Computed values

## Li₂SiS₃ (Cc, no. 9)
r²SCAN results
density: 1.96 g/cm³
energy above competing phases: -7 meV/atom
cohesive energy: 3.99 eV/atom
expt.: Li2SiS3 (equilibrium orthorhombic, Cmc21): density 1.97 g/cm³ (calculated from lattice parameters)

## K₅AgBi₂ (R3̄m, no. 166)
HSE06 results
calculated band gap: 0.78 eV

## LiCo₂F₅ (I4₁/amd, no. 141)
r2SCAN+U results
largest atomic moment: 2.63 μB
magnetisation: 0.00 T
lead of parallel spins over the best other order: -4 meV per magnetic atom

## Tl₄SnS₃ (Cc, no. 9)
r2SCAN+rVV10 results
volume: 27.4 Å³ per atom
expt.: Tl4SnS3 (P4/ncc): volume 27.26 Å³/atom (diffraction)

## Mg₃MnS₄ (Pm3̄m, no. 221), double counting: following, kelvin: 600
PBEsol+DMFT at 600 K, paramagnetic results
gap of the paramagnet by DMFT: 2.1 eV
paramagnet's largest lasting local moment along one axis by DMFT: 4.8 μB
largest instantaneous local moment along one axis by DMFT: 4.79 μB

## CoMn(CN)₃ (P1̄, no. 2)
r²SCAN results
volume: 13.2 Å³ per atom

## BaMn₂GeAs (P4/mmm, no. 123)
r²SCAN results
largest atomic moment: 3.92 μB
magnetisation: 0.00 T
size of the spin polarisation at Fermi level: 0.0 %
lead of parallel spins over the best other order: -213 meV per magnetic atom

## Ni₃Mn₂TiO₈ (Cm, no. 8)
r2SCAN+U results
density: 5.51 g/cm³
energy above competing phases: 77 meV/atom